DFT results

## orthorhombic Ni₂HfSi (Pnma, orthorhombic), (101) surface
r2SCAN meta-GGA results
remark: on (101), nearest to Hf and Si
r2SCAN E_act for H₂O_ads dissociation: 0.20 eV
E_TS(H₂O dissociation, r²SCAN): -1.065 eV
DFT-r2SCAN energy of side-by-side H₂O dissociation products: -2.61 eV

## monoclinic BaGdCl₅ (C2/c, monoclinic)
an estimate of Ce³⁺'s light (r²SCAN+U ΔSCF and a learned potential's force constants, scaled to measurement) results
estimated photon energy of 5d → 4f emission from trivalent cerium: 3.43 eV

## rhombohedral RbScS₂ (R3̄m, rhombohedral)
HSE06 hybrid DFT results
calculated E_gap: 2.76 eV

## orthorhombic Sc₅Hf₅Ge₆ (Amm2, orthorhombic)
r²SCAN+rVV10 results
density ρ: 8.48 g/cm³
decomposition energy ΔE_d (compound minus competing phases): 24 meV per atom
energy of cohesion: 5.76 eV atom⁻¹
DOS(E_F): 0.39 per eV per atom

## AgMg2InSe4 (Cm)
an optimally tuned hybrid with spin-orbit coupling results
calculated E_gap: 1.68 eV

## PdAuPb (Cmcm)
r2SCAN meta-GGA results
E_form: -0.17 eV atom⁻¹

## GeAs4Te7 (P-3m1), Pb on Te's site
the study of a defect (r²SCAN+rVV10, against HSE06's band edges) results
energy of formation of the defect with the Fermi energy at the gap centre, in the growth limit that favours it: 0.92 eV

## monoclinic Ba₂PbO₃ (P2₁/c, monoclinic)
r2SCAN meta-GGA results
mean atomic volume: 21.0 A^3/atom

## orthorhombic Ca₂Pd₁₀H (Cmm2, orthorhombic)
r2SCAN meta-GGA results
magnetization M: 0.00 μB per atom

## tetragonal SrNiSn₃ (I4mm, tetragonal), (100) surface
RPBE results
RPBE-calculated adsorption energy E_ads for CO: -1.28 eV

## Pd12PbBi3 (Pmm2)
r2SCAN meta-GGA results
density ρ: 12.78 g/cm³
decomposition energy ΔE_d (compound minus competing phases): 12 meV per atom
energy of cohesion: 3.93 eV atom⁻¹
DOS(E_F): 0.45 per eV per atom

## ilmenite-type magnesium metagermanate
G₀W₀@r²SCAN results
calculated difference between the direct and fundamental G0W0 band gaps without excitonic effects: 0.13 eV